Computed values

MACE-MPA-0 (machine-learned potential) predicts that tetragonal CoNi2Cu2 in I4/mmm, tetragonal (remark: without LO-TO splitting) has a highest Γ-point phonon frequency of 256 1/cm.
SevenNet-l3i5 (machine-learned potential) predicts that trigonal K2AuCl3 in P-3m1, trigonal (remark: without LO-TO splitting) has a highest Γ-point phonon frequency of 191 1/cm.
rev-vdW-DF2 gives rhombohedral Pb3ZnSSe3 in R3m, rhombohedral (remark: without LO-TO splitting) a highest Γ-point phonon frequency of 290 1/cm.
GFN1-xTB (tight binding) predicts that NiAs-type AlAs in P6_3/mmc, hexagonal (remark: doubtful: it relaxed to a cell whose proportions differ from the given one's by over 8%; without LO-TO splitting) has a highest Γ-point phonon frequency of 282 1/cm. Measurements on AlAs (zinc blende, F-43m) find a highest zone-centre phonon of 363 cm⁻¹ (Raman).